DFT results

C14 TiZn2 by MACE-MPA-0 (machine-learned potential) → mean atomic volume 15.1 Å3/atom [experiment: volume 15.19 Å³/atom (diffraction)]
TiPdGe (space group P-62m) by PET-OMAD-S (machine-learned potential) → mean atomic volume 15.2 Å3/atom [experiment: volume 15.52 Å³/atom (293 K, diffraction)]
Bi3AlO6 (space group R3), -1.5% biaxial strain in the (0001) plane by PBE → mean atomic volume 14.5 Å3/atom
tetragonal molybdenum monoboride, +2% biaxial strain in the (100) plane by r2SCAN → mean atomic volume 10.6 Å3/atom [experiment: unstrained MoB (I41/amd): volume 10.23 Å³/atom (diffraction)]
WNi2Al (space group Fm-3m), at 8 GPa by PBE → mean atomic volume 12.5 Å3/atom
VNbO4 (space group Pmma), +3% uniaxial strain along [010] by MACE-MPA-0 (machine-learned potential) → mean atomic volume 18.9 Å3/atom
ScIn2AlN4 (space group P3m1) by PET-MAD-S 1.6 (machine-learned potential) → mean atomic volume 14.0 Å3/atom
Fe5Co3Mn2 (space group P4/mmm) by LDA → mean atomic volume 10.4 Å3/atom
MgCuH3F (space group Amm2) by r2SCAN → mean atomic volume 9.9 Å3/atom
ordered In0.75Ga0.25P (space group P-43m) by PBE+D3 → mean atomic volume 24.9 Å3/atom
SnMoSSe3 (space group P3m1) by PBE+D3(BJ) → mean atomic volume 21.5 Å3/atom
InGaAsSb (space group Pmm2), -0.8% biaxial strain in the (100) plane by PET-OMat-S (machine-learned potential) → mean atomic volume 29.5 Å3/atom
Na2MgMn3O8 (space group R-3m) by PBE+U → mean atomic volume 11.4 Å3/atom
silver aluminum sulfide (space group P3m1) by r2SCAN → mean atomic volume 18.3 Å3/atom [experiment: volume 18.14 Å³/atom (diffraction)]
GeSc2SeTe3 (space group Imm2), +1.5% biaxial strain in the (100) plane by PBE → mean atomic volume 28.9 Å3/atom
ordered InP0.5As0.5 (space group P-4m2), +1% biaxial strain in the (001) plane by GFN1-xTB (tight binding) → mean atomic volume 27.4 Å3/atom